Computed values

With DFT-PBEsol, we obtain for MnP-type NiSi (at 1.5 gigapascals) a length of lattice vector a of 5.102 Å, a b of 3.349 Å, a c of 5.484 Å, a D_calc of 6.152 g/cm³ and a mean nearest-neighbor separation of 2.261 Å. In experiments on NiSi (orthorhombic, Pnma) at ambient pressure, the density is 5.92 g/cm³ (theoretical density). In experiments on NiSi (Pnma), a = 5.173, b = 3.338, c = 5.605 Å (diffraction, on the paper's own axes).
Calculations on WMoS₂Se₂ (#187) ((0001) plane strained biaxially by -4.5%) with MACE-MPA-0+D3(BJ) (machine-learned potential) yield a strain-induced change in total energy of 69.59 meV atom⁻¹ and a mean in-plane stress σ_∥ (positive = tensile) of -14.18 GPa.
Calculations on ordered Ge₀.₃₇₅Si₀.₆₂₅ (#38) ((100) plane strained biaxially by -2%) with DFT-PBEsol (remark: doubtful: the gap is so narrow that the bands may be crossed or inverted) yield a calculated direct band gap of 0.217 eV.
Calculations on NbW₂Si₆ (#21) (under uniaxial strain of +3% in the [100] direction, other dimensions fixed) with DFT-PBEsol yield a mean nearest-neighbor separation of 2.549 Å, a shortest Si–X distance (X in the first shell) of 2.529 Å and a longest Si–X distance (X = first-shell neighbor) of 2.799 Å.
Calculations on TiV₂W₃N₆ (#44) (-3% axial strain in the [001] direction) with DFT-r2SCAN yield a length of lattice vector a of 5.543 Å, a b of 8.560 Å, a c of 4.749 Å, a D_calc of 11.57 g/cm³, a mean nearest-neighbor separation of 2.102 Å and a shortest W–X distance (X in the first shell) of 2.117 Å.
With RPBE, we obtain for BiTaF8 (Cmmm) a calculated direct band gap of 3.130 eV.
Calculations on CsCl-type CaHg (#221) with DFT-PBE yield a bulk elastic modulus of 36 GPa.
Calculations on Bi₂FeAlO₆ (#123) with HSEsol (remark: doubtful) yield a net spin moment of 0.10 Bohr magnetons per atom.
Calculations on ordered Sn₀.₁₂₅Si₀.₃₇₅Ge₀.₅ (#215) with DFT-PBEsol yield a heat of formation of 0.06 eV per atom.
With DFT-PBEsol, we obtain for HfCoNiSi₂ (#119) ((100) plane strained biaxially by -1.5%) a c of 9.485 Å, a D_calc of 9.072 g/cm³, a mean nearest-neighbor separation of 2.339 Å, a shortest Co–X distance (X in the first shell) of 2.213 Å, a longest Co–X distance (X = first-shell neighbor) of 2.227 Å and a relative change in the (100) interplanar spacing of 1.515 %.
With PET-MAD-S 1.6 (machine-learned potential), we obtain for PbZnS₂ (#156) (remark: doubtful: it relaxed to a cell whose proportions differ from the given one's by over 8%) a heat of formation of -0.66 eV per atom.
Calculations on InGa₂P₂Bi (#156) with PET-OMAD-S (machine-learned potential) (remark: without LO-TO splitting) yield a highest Γ-point phonon frequency of 344 cm^-1.
Calculations on ordered TaSi₀.₅Ge₀.₅ (#71) with DFT-r2SCAN yield a cell volume per atom of 16.2 Å³ per atom.
With DFT-PBEsol, we obtain for LuAlTa₂O₈ (#3) (using the LuScTa₂O₈ cell parameters) a mean nearest-neighbor separation of 1.977 Å and an average of the 6 shortest interatomic distances from the Al site of 2.017 Å.
Calculations on LiBiCl6 (R-3) (+2% uniaxial strain along [0001]) with DFT-PBEsol yield a length of lattice vector a of 6.224 Å, a c of 17.49 Å, a D_calc of 3.639 g/cm³, a mean nearest-neighbor separation of 2.518 Å, a shortest Bi–X distance (X in the first shell) of 2.510 Å and a longest Bi–X distance (X = first-shell neighbor) of 2.510 Å.
Calculations on KHP₂O₆ (#155) with PBE+D3(BJ) yield a heat of formation of -1.05 eV per atom.
With DFT-PBEsol, we obtain for LiAgS2 (Pnnm) (+1.5% uniaxial strain along [001]) a length of lattice vector a of 6.053 Å, a b of 6.606 Å, a c of 3.601 Å, a D_calc of 4.126 g/cm³, a mean nearest-neighbor separation of 2.438 Å and a shortest Ag–X distance (X in the first shell) of 2.395 Å.
With PBE0, we obtain for monoclinic HfO₂ a calculated direct band gap of 6.518 eV. As measured, it has a smallest direct gap of 5.61 eV (monoclinic, powder, 300 K, diffuse reflectance).
Calculations on Hg2ZnTe3 (I-4m2) with PET-OMat-S+D3(BJ) (machine-learned potential) yield a cell volume per atom of 32.7 Å³ per atom.
Calculations on GaB₃N₂As₂ (#25) with HSEsol yield a calculated band gap of 0.86 eV.
Calculations on NiAs-type VP (P63/mmc) with RPBE (remark: doubtful: a missing or small moment may come from starting with too little spin, or none) yield a heat of formation of -0.79 eV per atom. Experiment gives it a formation enthalpy of -255.2 kJ/mol, or -1.322 eV/atom (298 K).
With DFT-PBEsol, we obtain for zinc blende InN a ΔE relative to the WZ phase of 10.74 meV atom⁻¹.
With r2SCAN+D3(BJ), we obtain for Se5S (P1) (-1% uniaxial strain along [001]) an electron band mass of 0.27 m_e.
With PBE+D3(BJ), we obtain for InGa3Sb4 (R3m) (at 2 GPa) a cell volume per atom of 29.2 Å³ per atom.